First-principles data

Crystal  Symmetry  Functional  net magnetic moment μ [μ_B/atom]  experiment
Lu3S4I  Cc  DFT (PBE)  0.0  -
sodium ferrite (NaFeO2)  P41212  PBE+U  0.0  NaFeO2 (R-3m): saturation moment per atom 1.25 μB (in a saturating field, pulsed-field magnetization to 25 T)
Pt2BrCl3  P21  r2SCAN+D4  0.0  -
AgRuO3  R-3c  r2SCAN+rVV10  0.0  -
BeHCl  P21/c  r2SCAN+rVV10  0.0  -
lithium orthogermanate (Li4GeO4)  P-43m  r2SCANh  0.0  -
LiCaMnH8  I-4  r2SCAN meta-GGA  0.0  -
Tl3MnBr5  C2/c  r2SCAN+U+rVV10  0.0  -
ZrPdSn  P63mc  r2SCAN meta-GGA  0.0  -
GdPtCu4  F-43m  DFT (PBE)  1.2  -
KYSn  P4/nmm  r2SCAN meta-GGA  0.0  -
Mg5Fe2H12  Cm  r2SCAN meta-GGA  0.0  -
LiBaAgS2  I-4m2  HSE06 hybrid DFT  0.0  -
KYS2  R3m  HSE06 hybrid DFT  0.0  -
AuTa5AsN3  P3m1  r2SCAN meta-GGA  0.0  -
GaPO4  C2221  r2SCAN0  0.0  -
KBiCrOsO6  R3  r2SCAN+U  0.0  -
K2AuPSe4  P21/m  r2SCAN+rVV10  0.0  -
Th2CoNi  Amm2  r2SCAN meta-GGA  0.0  -
NaCd4Sb3  R-3m  r2SCAN meta-GGA  0.0  -
Y2AlGe2  P4/mbm  r2SCAN meta-GGA  0.0  -
KCu2I3  Cmcm  r2SCAN+rVV10  0.0  -
Li2Au2Si  Fdd2  r2SCAN meta-GGA  0.0  -
Na5Te3  I4/m  r2SCAN+rVV10  0.0  -